First-principles data

Q: What does r²SCAN give for Yb [Fm-3m]?
A: The shear modulus is 11.4 GPa, the E-modulus is 29.0 GPa, the ν is 0.27, the theoretical density is 8.18 g/cm3, the modulus of hydrostatic compression is 21.0 GPa and the AU is 11.
In experiments on it, the shear modulus is 9.9 GPa (CRC handbook value), the Young's modulus is 23.9 GPa (CRC handbook value), the Poisson's ratio is 0.207 (polycrystal, 295 K), the density is 6.98 g/cm³ (298 K) and the bulk modulus is 13.3 GPa (298 K, isothermal).

Q: What does r²SCAN+rVV10 give for CsRb2BiCl6 [P21/c]?
A: The Rb NQCC (absolute value) is 10.2 MHz, the Rb NQR frequency ν_NQR (highest line) is 5.26 MHz, the Vzz at the Bi nucleus is -4.18 ×10²¹ V/m², the (Vxx − Vyy)/Vzz at the Bi site is 0.83, the Bi NQCC (absolute value) is 42.7 MHz and the Bi NQR frequency ν_NQR (highest line) is 6.70 MHz.

Task: estimate the r²SCAN shifted to the HSE06 gap with spin–orbit coupling result for trigonal BiSF [P3m1, no. 156].
Answer: calculated offset of the absorption onset above the band gap 0.01 eV, direct absorption onset at α = 10 μm⁻¹ 2.59 eV, linear absorption coefficient (direct transitions, 589 nm) 4.2 per μm and photovoltaic efficiency limit of a 0.5 μm film from direct optical transitions 29.7 %

Q: What does r²SCAN give for hexagonal Zr3PtAu2Al3 [P-62m, no. 189]?
A: The atomic volume is 18.2 Å^3/atom.

Q: What does r²SCAN+rVV10 give for YZrTe4 [P2/m]?
A: The shear modulus is 12.7 GPa, the E-modulus is 33.2 GPa, the ν is 0.30, the theoretical density is 5.85 g/cm3, the modulus of hydrostatic compression is 27.6 GPa and the AU is 1.4.

Q: What does r²SCAN give for cubic Ba2BiZnO6 [Fm-3m, no. 225]?
A: The Fermi-level density of states is 0.53 per eV per atom.

Task: estimate the r²SCAN result for LaNiSiH [P4/nmm].
Answer: average net Bader charge per La atom 1.64 e, average net Bader charge per Ni atom -0.60 e, average net Bader charge per Si atom -0.35 e and average net Bader charge per H atom -0.70 e

Task: estimate the r²SCAN result for monoclinic GaZr5S8 [C2/m, no. 12].
Answer: L* value 54, a* coordinate in CIELAB color space 3, CIELAB b* (+ yellow, − blue) -8 and CIE 1976 a,b chroma 9